DFT results

We ran DFT-PBEsol on zirconium titanium oxide (Zr3TiO8) in I-42m, #121 (+2% equibiaxial strain in (001)) and found that its calculated lowest direct bandgap is 3.229 eV.
We ran HSE06@PBE on Ge3Si3N8 in Cc, #9 and found that its calculated lowest direct bandgap is 4.975 eV.
When a two-dimensional crystal of gallium nitride (GaN) is calculated with PBE0@PBE, the calculated lowest direct bandgap is 4.474 eV.
We ran GW (G0W0@PBE) on indium aluminum phosphide (InAlP2) in P3m1, #156 and found that its calculated lowest direct bandgap is 1.948 eV. Measurements on Al0.5In0.5P (alloy, F-43m) find a smallest direct gap of 2.69 eV (film, 5 K).
We ran DFT-HSE06 on tantalum vanadium oxide (Ta3VO10) in Pm, #6 (at 3 gigapascals) and found that its calculated lowest direct bandgap is 2.774 eV.
We ran PBE0@PBE on Zn4SSe3 in Cm, #8 and found that its calculated lowest direct bandgap is 3.003 eV.
We ran rVV10 on Mg4ZrN4 in P-43m (+0.5% biaxial strain in the (001) plane) and found that its calculated lowest direct bandgap is 2.720 eV.
When SiGe in P3m1, #156 (-1% equibiaxial strain in (10-10)) is calculated with PBEsol0, the calculated lowest direct bandgap is 2.075 eV.
When GeSiO4 in Cmmm (+1% uniaxial strain along [001]) is calculated with GW (G0W0@PBE), the calculated lowest direct bandgap is 5.243 eV.
We ran HSE06@PBE on sodium lithium sulfide (NaLiS2) in P3m1, #156 and found that its calculated lowest direct bandgap is 2.066 eV.
We ran DFT-r2SCAN on yttrium scandium indium nitride (Y3Sc2In3N8) in Cm, #8 and found that its calculated lowest direct bandgap is 1.637 eV.
When HgMg3S2Se2 in Pmm2, #25 is calculated with HSE06@PBE, the calculated lowest direct bandgap is 2.185 eV.
When a two-dimensional crystal of WSSe (biaxially strained in plane by -0.75%) is calculated with DFT-HSE06, the calculated lowest direct bandgap is 2.466 eV.
When niobium oxide (Nb2O5) in Cmmm, #65 is calculated with DFT-HSE06, the calculated lowest direct bandgap is 3.335 eV. Experiment gives Nb2O5 (orthorhombic, Pbam) a band gap of 3.5 eV.
We ran PBE0@PBE on a sheet of Ge2CO2 (-1.5% biaxial strain in its plane) and found that its calculated lowest direct bandgap is 3.931 eV.
When half-Heusler CoTiAs (at 2.5 gigapascals) is calculated with DFT-HSE06, the calculated lowest direct bandgap is 2.841 eV.
We ran PW91 on Zn3S2Te in I-4m2, #119 (-4.5% equibiaxial strain in (001)) and found that its calculated lowest direct bandgap is 0.855 eV.
We ran HSEsol on Mg4Se3Te in Cm, #8 and found that its calculated lowest direct bandgap is 2.836 eV.
When GaIn6SbAs6 in R3m, #160 (at 1.5 gigapascals) is calculated with PBE0, the calculated lowest direct bandgap is 0.778 eV.
We ran GW (G0W0@PBE) on calcium zirconium oxide (CaZrO3) in P3m1, #156 and found that its calculated lowest direct bandgap is 5.399 eV.
We ran rev-vdW-DF2 on hexagonal BN (at 3 gigapascals) and found that its calculated lowest direct bandgap is 3.227 eV. In experiments on BN (hexagonal layered, P63/mmc), the smallest direct gap is 6.36 eV (film, 300 K, photocurrent excitation spectroscopy).
When bismuth lead tin oxide (Bi2PbSnO6) in Pmm2, #25 is calculated with DFT-PBE, the calculated lowest direct bandgap is 1.065 eV.
When magnesium zinc selenide (MgZnSe2) in R3m, #160 (at 6 gigapascals) is calculated with HSE06@PBE, the calculated lowest direct bandgap is 3.032 eV.
When cadmium phosphide (Cd3P2) in Ia-3, #206 is calculated with DFT-HSE06, the calculated lowest direct bandgap is 0.753 eV. When Cd3P2 (P42/nmc) is measured, the band gap is 0.5 eV (bulk).
When Be2C in Fm-3m (-0.75% uniaxial strain along [111]) is calculated with DFT-PBEsol, the calculated lowest direct bandgap is 4.030 eV.
When wurtzite ZnSe in P63mc, #186 (+1.5% equibiaxial strain in (0001)) is calculated with DFT (LDA), the calculated lowest direct bandgap is 1.073 eV. When unstrained ZnSe (wurtzite, P63mc) is measured, the band gap is 2.83 eV (300 K, direct).
When NiTiGe half-Heusler is calculated with GW (G0W0@PBE), the calculated lowest direct bandgap is 2.027 eV.
When HfSiN2O in Cm is calculated with DFT-PBEsol, the calculated lowest direct bandgap is 3.075 eV.
When Ca3AsSb in Pm-3m, #221 (+2.4% axial strain in the [110] direction) is calculated with DFT-PBEsol, the calculated lowest direct bandgap is 0.305 eV.
When K3Cl2Br in Immm, #71 is calculated with PBE0, the calculated lowest direct bandgap is 6.580 eV.
We ran DFT-PBE on lanthanum lutetium aluminum oxide (LaLuAl2O6) in R32, #155 (-1% axial strain in the [0001] direction) and found that its calculated lowest direct bandgap is 5.092 eV.
We ran PBE0 on Ca2NH in P-3m1, #164 and found that its calculated lowest direct bandgap is 3.459 eV.